DFT results

We ran r²SCAN on marcasite FeS2 in Pnnm (remark: without LO-TO splitting) and found that its highest-frequency Γ mode without LO–TO splitting is 457 cm^-1. Experimentally, it has a highest zone-centre phonon of 455 cm⁻¹ (Raman scattering).

We ran mBEEF on Cu2ZnSiSe2Te2 in No. 5 and found that its directional harmonic mean hole mass ⟨1/m_h*⟩⁻¹ is 0.285 m_e.

When ordered In0.375Ga0.625As in No. 156 is calculated with r²SCAN, the atomic volume is 25 Å³ per atom.

We ran LDA+SOC on CuSn2 in No. 225 (remark: doubtful) and found that its electronic density of states near the Fermi level (within about 0.2 eV) is 0.463 states/eV per atom and its ⟨v_F⟩ is 10.34 10⁵ m/s.

When InSb3Se3Te3 in Pm is calculated with rVV10 (remark: without LO-TO splitting), the highest-frequency Γ mode without LO–TO splitting is 173 cm^-1.

When Ag2PbGeCl6 in No. 146 is calculated with r²SCAN, the min. optical phonon freq. at Γ (imag. as negative) is 29.07 cm^-1, the mean clamped-ion dielectric constant is 3.833, the isotropically averaged refractive index n(λ → ∞) is 1.958 and the n_e − n_o is -0.048.

We ran r²SCAN on LuNi2Si2 in No. 139 (-2% strain applied along the [100] axis) and found that its atomic volume is 14 Å³ per atom.

When MnIn2S2Se2 in P1 is calculated with M08-HX, the largest on-site spin moment is 4.505 μ_B.

We ran MACE-MPA-0 (machine-learned potential) on LaZnAsO in No. 166 (remark: without LO-TO splitting) and found that its highest-frequency Γ mode without LO–TO splitting is 390 cm^-1.

We ran r2SCAN+SOC on Hf4AuSiC2 in P-6m2 (on the lattice of Ta4AuSiC2) and found that its theoretical energy gap is 0.0 eV.

When CuZnGe in No. 216 is calculated with AM05, the theoretical energy gap is 0.0 eV.

We ran RPA@r2SCAN on VMo in No. 221 and found that its formation enthalpy is -0.1 eV/atom.

When NbVAl6 in No. 123 is calculated with LDA, the formation enthalpy is -0.4 eV/atom.

We ran r²SCAN on In2SnS in No. 166 and found that its atomic volume is 25 Å³ per atom.

We ran r²SCAN on ruthenium aluminide in No. 6 and found that its atomic volume is 14 Å³ per atom. Experimentally, RuAl (Pm-3m) has a volume of 13.39 Å³/atom (diffraction).

When ordered Ga0.5Al0.5N in No. 10 is calculated with PET-MAD-S 1.6 (machine-learned potential), the directionally averaged lattice thermal conductivity κ_L at room temperature is 12.32 W/mK and the directionally averaged lattice thermal conductivity at room temperature without isotope scattering is 12.37 W/mK.

We ran r²SCAN on BaSrPt in No. 107 and found that its room-temperature resistivity is 57 μΩ-cm.

When ScGaAlN3 in Imm2 (-1.5% uniaxial strain along [010]) is calculated with GGA-PBEsol, the theoretical minimum direct band gap is 1.976 eV.

When Sn2GePb5 in Cmm2 is calculated with HSE, the electronic density of states near the Fermi level (within about 0.2 eV) is 0.162 states/eV per atom.

We ran LDA on La3Tl2Al in No. 12 and found that its theoretical energy gap is 0.0 eV.

We ran HSE on IrPdCuGa in No. 216 ((001) biaxial strain, ε = +2%) and found that its min. optical phonon freq. at Γ (imag. as negative) is 136.9 cm^-1.

When SrMgCu2Ga2 in P-3m1 is calculated with HSE, the atomic volume is 20 Å³ per atom.

We ran PET-MAD-S 1.6 (machine-learned potential) on HgGa4P4S in No. 160 and found that its elastic constant C44 is 37.22 GPa, its ν (Hill average) is 0.259, its longitudinal sound velocity v_l (polycrystalline) is 5.109 km/s, its polycrystalline transverse sound velocity is 2.915 km/s and its Debye temperature Θ_D from the average sound velocity is 348.8 K.

We ran SCAN0 on Pb2SnGeP4 in No. 82 and found that its theoretical energy gap is 0.9 eV.

When Be2CuAlTe4 in No. 121 (at p = 4.5 GPa) is calculated with HSE (remark: without LO-TO splitting), the highest-frequency Γ mode without LO–TO splitting is 514 cm^-1.

When TaRuIrAl in No. 47 is calculated with HSE, the electronic density of states near the Fermi level (within about 0.2 eV) is 0.286 states/eV per atom and the ⟨v_F⟩ is 7.787 10⁵ m/s.

We ran r²SCAN on Nb2Ge in No. 189 and found that its atomic volume is 17 Å³ per atom.

We ran GGA-PBEsol on Al4NAs2P in No. 82 and found that its formation enthalpy is -0.6 eV/atom.

When Co2GaGe in Fm-3m (+3% biaxial strain in the (001) plane) is calculated with WC, the electronic density of states near the Fermi level (within about 0.2 eV) is 0.463 states/eV per atom, the ⟨v_F⟩ is 4.072 10⁵ m/s, the spin polarization ratio near the Fermi energy is 25.41 % and the largest on-site spin moment is 0.648 μ_B.

We ran GGA-PBEsol on Nb2PtSi2 in No. 71 and found that its formation enthalpy is -0.8 eV/atom.

When Co2PtNiAlSi in No. 24 ((100) biaxial strain, ε = -1%) is calculated with GGA-PBEsol, the electronic density of states near the Fermi level (within about 0.4 eV) is 0.981 states/eV per atom, the energy relative to the unstrained structure is 2.172 meV atom⁻¹ and the avg. in-plane stress (+ = tension) is -2.650 GPa.

We ran HSE on Na2Cd2F4BrCl in No. 107 and found that its theoretical energy gap is 4.3 eV.